r2SCAN meta-GGA predicts that Cs1 Nd1 S2 (No. 194) (+1.5% biaxial strain in the (0001) plane) has a magnetic moment per atom of 0.8 μB/atom.

r2SCAN meta-GGA gives Al2 Ir3 Mn1 (No. 164) a magnetic moment per atom of 0.7 μB/atom.

r2SCAN meta-GGA predicts that Cr1 N1 Y2 (No. 12) has a magnetic moment per atom of 0.8 μB/atom.

Measurements on MnFeNiGa (F-43m) find a saturation moment per atom of 0.8625 μB (5 K, SQUID magnetometry). DFT-LDA predicts that MnFeNiGa (F-43m) has a magnetic moment per atom of 1.0 μB/atom.

Experiment gives unstrained C1 Mn3 Zn1 (cubic perovskite, Pm-3m) a saturation moment per atom of 0.942 μB (ferromagnetic cubic phase, extrapolated from 231 K). MS-B86bl gives C1 Mn3 Zn1 (No. 221) (+2.4% biaxial strain in the (110) plane, other dimensions held) a magnetic moment per atom of 1.9 μB/atom.

DFT (PBEsol) gives Cu7 V1 (No. 225) a magnetic moment per atom of 0.4 μB/atom.

WC gives Hf1 O7 Si2 V1 (No. 5) a magnetic moment per atom of 0.3 μB/atom.

HSE06 hybrid DFT predicts that TiTaCd2 (P4/mmm) (remark: doubtful: the cell isn't fully relaxed) has a magnetic moment per atom of 0.2 μB/atom.